Simulation summary

[GGA-PBE] SiTeO4 in Cmmm, 10 GPa: mean atomic volume = 10.7 A^3/atom
[PET-OMat-S (machine-learned potential)] As3Se2S in P-3m1, 20 GPa: mean atomic volume = 17.0 A^3/atom
[r²SCAN] Ir2AgCuAl12 in P3m1: mean atomic volume = 16.0 A^3/atom
[MACE-MPA-0 (machine-learned potential)] Ru4CoNiAl6 in Cmmm, +1% biaxial strain parallel to (001): mean atomic volume = 13.2 A^3/atom
[GGA-PBEsol] MgBe3O4 in P3m1: mean atomic volume = 8.2 A^3/atom
[GFN1-xTB (tight binding)] Al8P3As5 in Amm2: mean atomic volume = 21.5 A^3/atom
[GGA-PBE] ZrTa4C5 in C2/m, +1.2% biaxial strain parallel to (001): mean atomic volume = 11.7 A^3/atom
[LDA] w-BN, ε_[1-100] = -2.4%, uniaxial: mean atomic volume = 5.7 A^3/atom; vs measured: unstrained BN (F-43m): volume 5.91 Å³/atom (diffraction)